Simulation summary

| compound | symmetry | theory | result | measured |
|---|---|---|---|---|
| Ti3OsIr | Cmcm | r2SCAN | ΔEf -0.77 eV/atom | - |
| D023 ZrAl3 | I4/mmm | r2SCAN | net magnetic moment μ 0.00 Bohr magnetons per atom | - |
| AgGaSn2Bi4 | #8 | r2SCAN+rVV10 | net magnetic moment μ 0.00 Bohr magnetons per atom | - |
| In2Te3 | P2/m | r2SCAN+rVV10 | ΔEf -0.40 eV/atom | In2Te3 (cubic, F-43m): formation enthalpy -191 kJ/mol |
| LaYRhAl4Si2 | #107 | r2SCAN | net magnetic moment μ 0.00 Bohr magnetons per atom | - |
| CaAlF5 | Cmcm | r2SCAN | average volume per atom 12.6 Å3/atom | CaAlF5 (C2/c): volume 13.09 Å³/atom (diffraction) |
| PtTe | P63/mmc | r2SCAN+rVV10 | net magnetic moment μ 0.00 Bohr magnetons per atom | - |
| Mn3Pd | Immm | r2SCAN | bulk modulus B 106 GPa | - |